DFT results

crystal & space group & case & method & remark & computed direct gap E$_g$,dir [eV] & expt. \\
\hline
KInHf$_2$O$_6$ & I$\bar{4}$2m & pressurized to 4 GPa & PBEsol & - & 1.623 & - \\
GaB$_5$P$_6$ & Cm & +1.5% biaxial strain parallel to (001) & r2SCAN+rVV10 & - & 0.623 & - \\
In4AsN3 & P-43m & +2.25% uniaxial strain along [111] & r2SCANh & doubtful: the k-mesh, or the interpolation on it, may be too coarse & 0.240 & - \\
MoWO6 & P4mm & - & HSEsol & - & 1.174 & - \\
monoclinic zirconia & - & - & r2SCAN+rVV10 & - & 4.165 & smallest direct gap 5.3 eV (monoclinic, electron energy loss spectroscopy) \\
Au$_3$TaSe$_3$S & R3m & - & revPBE & - & 0.993 & - \\
InGaAlN$_3$ & Cc & -0.8% strain applied along the [010] axis & PBEsol & - & 1.503 & - \\
InAl$_2$P$_3$ & P3m1 & - & HSE06 & - & 2.747 & - \\
ordered W$_{0.25}$Mo$_{0.75}$S$_{1.25}$Se$_{0.75}$ & Pm & +4.5% shear, axes [010] and [001] & PBE0@PBE & - & 2.341 & - \\
GaAlO$_3$ & R32 & pressurized to 2.5 GPa & GW (G₀W₀@PBE) & - & 6.189 & GaAlO3 (alloy, R-3c): band gap 6.45 eV (film, XPS energy-loss onset) \\
rhombohedral tetracesium lead hexabromide & - & - & HSE06@PBE & - & 4.802 & optical gap 3.9 eV (Pb2+ A-band transition energy) \\
LiCoF4 & P21/c & - & revPBE & - & 0.491 & - \\
ZnO & P42/mnm & - & HSE06 & - & 2.531 & ZnO (P63mc): band gap 3.37 eV (300 K) \\
yttrium orthoaluminate (YAlO$_3$) & Imma & +0.75% strain applied along the [001] axis & PBE & - & 4.334 & - \\
Al4TeSeS2 & P3m1 & - & PBE0 & - & 2.594 & - \\
Na$_6$BiSbO$_8$ & P2 & - & HSE06@PBE & - & 2.922 & - \\